Calculated properties

According to HSEsol, monoclinic GaAgSi₂P₄ [Pm] has a theoretical band gap of 0.00 eV.
At the PBE level, orthorhombic BiAgSCl₂ [Cmcm] shows a formation energy of -0.64 eV per atom.
At the r²SCAN level, rhombohedral TaLuSrRaO₆ [R3] shows a density of 8.72 g/cm³, an energy above competing phases of 27 meV/atom and a cohesive energy of 6.68 eV/atom.
According to r2SCAN+rVV10, triclinic NiMn₆Ca₃As₆ [P1] has a formation energy of -0.80 eV per atom.
At the r2SCAN+U level, Ni3TeO6-type ScMn₂SbO₆ shows a volume of 11.6 Å³ per atom.
According to r2SCANh, Li3Cu2O4 [C2/m] has a theoretical band gap of 1.31 eV.
According to PBE, monoclinic Sn₃TlAuNa₄ [Cc] has a volume of 30.0 Å³ per atom.
According to r2SCAN+U, orthorhombic MnBF₅ [Cmc2₁] has a density of 2.57 g/cm³.
According to r²SCAN, cubic PtRa [Fm3̄m] has a formation energy of -0.64 eV per atom.
According to r²SCAN, monoclinic Cd₃Na₈S₇ [Cm] has a net magnetic moment of 0.00 μB per atom.
According to r²SCAN, tetragonal CdSiP₂ [I4̄2d] has a volume of 21.2 Å³ per atom.
At the r²SCAN level, orthorhombic RhRb₃O₃ [Cmcm] shows a formation energy of -1.22 eV per atom.
According to r²SCAN, layered α-AlLiO₂ has a volume of 8.0 Å³ per atom. Experiment gives AlLiO2 (P41212) a volume of 10.43 Å³/atom (345 K, diffraction).
At the r2SCAN+rVV10 level, rhombohedral Ga₃BaTe₄ [R3̄m] shows a density of 4.88 g/cm³, an energy above competing phases of 59 meV/atom and a cohesive energy of 3.45 eV/atom.
According to HSE06, monoclinic PtICl [C2/c] has a theoretical least direct gap of 2.20 eV.
According to r²SCAN, tetragonal AlBeRh [P4/nmm] has a volume of 12.0 Å³ per atom.